Computed values

orthorhombic HgLi2GeS2Se2 (Fmm2, #42) by GW (G0W0 from r²SCAN) => calculated band gap 2.5 eV
orthorhombic ordered Mg0.5Cd0.5Se (Amm2, #38) by HSE => calculated band gap 2.4 eV
monoclinic PtGe4S2Te3 (Cm, #8) by r²SCAN => calculated band gap 0.0 eV
tetragonal ordered Hf0.5Ti0.5O2 (P-421m, #113), ε_biax = -1.6% in the (001) plane by MS2 => calculated band gap 2.7 eV; vs measured: Hf0.5Ti0.5O2 (orthorhombic, Pbcn): optical gap 3.42 eV (film, annealed, indirect allowed transition, XPS Hf:Ti 0.38:0.62, optical absorption)
tetragonal TiCaO3 perovskite, uniaxial ε_[001] = -2.25%, ε_⊥ = 0 by HSE => calculated band gap 3.9 eV; vs measured: unstrained TiCaO3 (Pnma): band gap 3.2 eV (powder, 295 K, UV-vis absorption)
tetragonal Zn4PdSc5 (P4/mmm, #123) by HSE => calculated band gap 0.0 eV
USb2 (P4/nmm), +1.5% uniaxial strain along [110], other dimensions held by HSE => calculated band gap 0.0 eV; vs measured: unstrained USb2 (P4/nmm): band gap 0 eV (a metal, no gap)
K3AlF6 (I4/mmm) by evGW0@PBEsol => calculated band gap 10.1 eV
monoclinic Pb2P2O7 (C2/m, #12) by r²SCAN => calculated band gap 3.5 eV
orthorhombic ordered LaAu2ZnAl0.5Ga0.5 (C222, #21), [100]–[010] shear strain: +3.6% by HSE => calculated band gap 0.0 eV
orthorhombic ordered Ba0.25Sr0.75Se0.25Te0.75 (Amm2, #38), ε_biax = +1% in the (010) plane by TPSSh => calculated band gap 2.4 eV
orthorhombic Cu2GeS3 (Imm2, #44) by DFT-LDA => calculated band gap 0.0 eV; vs measured: Cu2GeS3 (Cc): band gap 1.65 eV (powder, 295 K, quantum-efficiency edge)
C8O4Te2 (Pca21) by HSE06+D3(BJ) => calculated band gap 2.0 eV
iodide of Millon's base (Hg2NI), using the Hg2NBr cell parameters by GGA-PBEsol => calculated band gap 0.8 eV
Cs2CaZn2S4 (C2/m), on the lattice of Cs2CaCd2S4 by evGW0@PBEsol => calculated band gap 3.8 eV
monoclinic Al7Ti3 (C2/m, #12) by SG4 => calculated band gap 0.0 eV